Computed values

Formula, Symmetry, System, Method, Calculated bandgap energy [eV], observed
CuSnO2, "P4mm, No. 99", constrained to the CdSnO2 lattice, r²SCAN+rVV10, 0.00, -
Mg2Cd3O5, "I-4m2, No. 119", at 12 GPa, DFT-PBEsol, 0.50, -
wurtzite gallium monophosphide, "P6_3mc, No. 186", -, GW (G0W0 from PBE), 1.91, "GaP (P63mc): band gap = 2.19 eV (nanostructure, film, 10 K, photoluminescence excitation)"
HfZrTi2S8, Amm2, -, HSE03, 0.79, -
B31 nickel monosilicide, -, [010]–[100] shear strain: +4.5%, WC, 0.00, "unstrained NiSi (Pnma): band gap = 0 eV (a metal, no gap)"
Bi3PO7, "P-1, No. 2", -, mBJ, 3.10, -
Na4TeO5, P-1, -, HSE06@PBE, 3.84, -
Sn2SiGeO8, Pmmm, +2% biaxial strain in the (001) plane, PBE0@PBE, 3.26, -